Calculated properties

hcp thulium in P63/mmc was studied in vdW-DF3-opt2, where its cell volume per atom equals 29 Å³/atom. Experiment gives Tm (P63/mmc) a volume of 30.27 Å³/atom (diffraction).

ScOs2 in P63/mmc was studied in vdW-DF-cx, where its E_f equals -0.4 eV/atom.

Within r2SCAN+D3, jeppeite (K2Ti6O13) in C2/m is found to have an E_f of -3.2 eV/atom.

rock-salt europium monoselenide was studied in PBE+D3 (remark: the same as without the splitting, since it is a metal in PBE+D3), where its frequency of the highest optical mode at Γ with LO–TO splitting equals 148 cm-1. In experiments on EuSe (Fm-3m), the zone-centre LO phonon is 182 cm⁻¹ (face centered cubic).

Within r2SCAN+D3, B8Cd12Ge17O58 in P-4 is found to have a cell volume per atom of 11 Å³/atom. As measured, it has a volume of 11.02 Å³/atom (293 K, diffraction).

PrFe4P12 in Im-3 was studied in HSEsol, where its compression modulus equals 183 GPa.

Within PBE0, lead hafnium oxide in Pbam is found to have a calculated Eg (direct) of 4.58 eV. In experiments on it, the band gap is 3.4 eV (perovskite, optical measurement).

half-Heusler NiSbTi was studied in HSEsol, where its calculated energy gap equals 0.0 eV.

Li2SiO3 in Cmc21 was studied in revPBE, where its E_f equals -2.4 eV/atom. Experiment gives Li2SiO3 (Cmc21) a formation enthalpy of -1653 kJ/mol (orthorhombic).

scheelite-type barium tungsten oxide in I41/a was studied in r2SCAN+D4 (remark: the highest polar mode's), where its frequency of the q = 0 transverse optical mode equals 813 cm-1.

Within revTPSS, HgCl2 in Pnma (remark: it relaxed far from the starting structure) is found to have a cell volume per atom of 37 Å³/atom. In experiments on it, the volume is 27.37 Å³/atom (diffraction).

Within vdW-DF-cx, wurtzite zinc monoxide in P63mc (remark: without LO-TO splitting) is found to have a highest optical phonon frequency at Γ of 529 cm-1. When ZnO (P63mc) is measured, the highest zone-centre phonon is 552 cm⁻¹ (the silent B1 mode, at 10 K, by inelastic neutron scattering, on a single crystal).

Within r2SCAN+D4, cubic boron monoarsenide in F-43m is found to have a lattice parameter a of 4.766 Å. In experiments on it, a = 4.777 Å (cubic, 298 K).

I3KO13V2 in Ima2 (r²SCAN-relaxed geometry) was studied in LAK, where its calculated Eg (direct) equals 1.93 eV.

rock-salt SrS in Fm-3m was studied in DFT-HSE06 (remark: of the electrons alone, at long wavelengths), where its optical index n equals 2.05 and its optical birefringence equals 0.000. In the lab, SrS (Fm-3m) shows a refractive index of 2.107 (at 589 nm, 298 K).

Within LC-ωPBE, chalcopyrite MgSiP2 in I-42d (on the r2SCAN structure) is found to have a calculated energy gap of 6.3 eV. In experiments on MgSiP2 (I-42d), the band gap is 2.34 eV (chalcopyrite, UV-vis-NIR transmittance).